Benchmark for Na3SrB5O10 (P-1)

### Volume
| source | value | notes |
|---|---|---|
| r2SCAN+rVV10 | 11.44 Å³/atom | calculated |
| DFT-r2SCAN | 11.66 Å³/atom | calculated |
| experiment | 11.83 Å³/atom | 293 K, diffraction |
| experiment | 11.75 Å³/atom | 200 K, diffraction |
| experiment | 11.77 Å³/atom | 250 K, diffraction |